tetragonal Y₃Pd₂Zn (P4/mmm, tetragonal) / r²SCAN / colour CIELAB (L*): 77 / colour CIELAB (a*): 3 / colour CIELAB (b*): 21 / colour CIELAB (C*): 21
monoclinic ThTe₂Cl₂ (C2/m, monoclinic) / r²SCAN+rVV10 / states at the Fermi level: 0.19 per eV per atom
orthorhombic Rb₂Te₃ (Pnma, orthorhombic) / r²SCAN with spin–orbit coupling / valence spin splitting: 0.00 meV / valence spin splitting coefficient α: 0.00 eV Å / conduction spin splitting: 0.00 meV / conduction spin splitting coefficient α: 0.00 eV Å
cubic Zr₃CdH (Pm3̄m, cubic) / r²SCAN / interband ε2 (3 eV): 16 / interband ε2 (5 eV): 4.4
Y6SnSb2Te3 (C2/m) / r²SCAN+rVV10 / nearest neighbours (Y–Sn): 3.01 Å / nearest neighbours (Y–Sb): 3.04 Å / nearest neighbours (Y–Te): 3.13 Å
hexagonal Ti₂Pd₃Pt₃ (P6₃/mmc, hexagonal) / r²SCAN / electrons per atom (filled shells, Ti 3d): 2.7 / band centre from the Fermi level (filled shells, Ti 3d): -2.91 eV / electrons per atom (filled shells, Pd 4d): 9.3 / band centre from the Fermi level (filled shells, Pd 4d): -3.38 eV / electrons per atom (filled shells, Pt 5d): 8.9 / band centre from the Fermi level (filled shells, Pt 5d): -3.81 eV
monoclinic Hf₃Zn₄Ga₂ (C2/m, monoclinic) / r²SCAN / interband ε2 (0.5 eV): 19 / interband ε2 (0.75 eV): 21 / interband ε2 (1 eV): 22 / interband ε2 (1.25 eV): 22 / interband ε2 (1.5 eV): 22 / interband ε2 (2 eV): 19
ZnTe (P6422) / r²SCAN+rVV10 / bulk over shear modulus: 1.83 / longitudinal sound speed: 3.97 km/s / transverse sound speed: 2.23 km/s / mean sound speed: 2.48 km/s / Debye temperature: 251 K / minimum lattice thermal conductivity: 0.54 W/(m K) [expt.: ZnTe (F-43m): longitudinal speed of sound = 3.8 km/s (298 K); ZnTe (sphalerite, F-43m): Debye temperature = 226 K (0 K)]
tetragonal Pd₉InSn₂ (P4/mmm, tetragonal) / r²SCAN / bulk modulus: 164 GPa
trigonal Co₂N (P3̄1m, trigonal) / r²SCAN / states at the Fermi level per eV per atom of its element (Co 3d): 1.21 / states at the Fermi level per eV per atom of its element (N 2p): 0.20
tetragonal Zr₂RuRh (P4/mmm, tetragonal) / r²SCAN / interband ε2 (3 eV): 16 / interband ε2 (5 eV): 13
orthorhombic CrSbO₄ (Cmmm, orthorhombic) / r²SCAN+U / mean spins with what they induce (Cr): 3 μB
rhombohedral Sc₈C₃OSe₄ (R3̄m, rhombohedral) / r²SCAN / interband ε2 (0.5 eV): 3.7 / interband ε2 (0.75 eV): 1.2 / interband ε2 (1 eV): 0.60 / interband ε2 (1.25 eV): 0.62 / interband ε2 (1.5 eV): 1.6 / interband ε2 (2 eV): 5.3
tetragonal NiPtZnAl (P4mm, tetragonal) / r²SCAN / interband ε2 (3 eV): 11 / interband ε2 (5 eV): 7.6
triclinic Cu₂Ti₃W(PO₄)₆ (P1, triclinic) / HSE / calculated least direct gap: 1.52 eV
Mg5Bi (Cmmm) / r²SCAN / wavelength (dip in reflectance): 670 nm / reflectance (dip in reflectance): 72 %
orthorhombic CoSn₂ (Cmce, orthorhombic) / r²SCAN / volume: 19 Å³/atom [expt.: CoSn2 (I4/mcm): volume = 18.42 Å³/atom (diffraction)]
orthorhombic Sr₂GaTiS₅ (Cmc2₁, orthorhombic) / HSE / sizes of the largest moments within atomic spheres (Ti): 0.81 μB
orthorhombic C₁₂H₁₇ClN₃O₆ (Fdd2, orthorhombic) / r²SCAN+rVV10 / electrons per atom (filled shells, N 2p): 2.6 / band centre from the valence band top (filled shells, N 2p): -7.46 eV / electrons per atom (filled shells, Cl 3p): 1.4 / band centre from the valence band top (filled shells, Cl 3p): -9.08 eV
tetragonal Sc₉GaAl₂ (P4/mmm, tetragonal) / r²SCAN / electrons outside the atoms per formula unit: 1.22
trigonal YCr(PO₄)₂ (P3̄m1, trigonal) / r²SCAN+U / nearest neighbours (P–O): 1.52 Å / nearest neighbours (Cr–O): 1.96 Å / nearest neighbours (Y–O): 2.41 Å
Y(SeO3)F (P21/c) / r²SCAN / electrons per atom (filled shells, F 2p): 5.6 / band centre from the valence band top (filled shells, F 2p): -3.38 eV
orthorhombic Pd₅Ga₃ (Cmmm, orthorhombic) / r²SCAN (remark: metallic, and in good metals electrons carry most of the heat) / bulk over shear modulus: 3.18 / longitudinal sound speed: 4.71 km/s / transverse sound speed: 2.22 km/s / mean sound speed: 2.50 km/s / Debye temperature: 304 K / minimum lattice thermal conductivity: 0.85 W/(m K)
Ca2Cu4AlSi3 (P-4m2) / r²SCAN / states at the Fermi level: 0.35 per eV per atom